Simulation summary

With r2SCAN, we obtain for TiFeCo2 (space group Fm-3m, cubic) a volume per atom of 12.3 Å³ per atom. With r2SCAN, we obtain for Cr2SeS2 (space group P1, triclinic) a volume per atom of 18.2 Å³ per atom. With PBE, we obtain for Lu2Zr2BS3 (space group P-3m1, trigonal) a volume per atom of 18.1 Å³ per atom. Calculations on Ta3Ni2AlC (space group Fd-3m, cubic) with r2SCAN yield a volume per atom of 13.4 Å³ per atom. Calculations on LiFe4ScO8 (space group R3m, rhombohedral) with r2SCAN yield a volume per atom of 10.8 Å³ per atom. With r2SCAN, we obtain for SrCeSc2O6 (space group Pmc21, orthorhombic) a volume per atom of 12.9 Å³ per atom. Calculations on YSc2Si2 (space group Pmc21) with r2SCAN yield a volume per atom of 20.9 Å³ per atom. Calculations on CsLiThSe3 (space group Cmcm, orthorhombic) with r2SCAN yield a volume per atom of 32.1 Å³ per atom. Measurements on Ni2TiSn (Fm-3m) find a volume of 14.11 Å³/atom (diffraction). With r2SCAN, we obtain for Ni2TiSn (space group P63/mmc, hexagonal) a volume per atom of 14.5 Å³ per atom. Calculations on Sm5CuPb3 (space group P63/mcm, hexagonal) with r2SCAN yield a volume per atom of 28.7 Å³ per atom. With r2SCAN, we obtain for MnNi2Zn (space group Fm-3m, cubic) a volume per atom of 11.9 Å³ per atom. With r²SCANh, we obtain for Ba2SrWO6 (space group I4/m, tetragonal) a volume per atom of 15.7 Å³ per atom.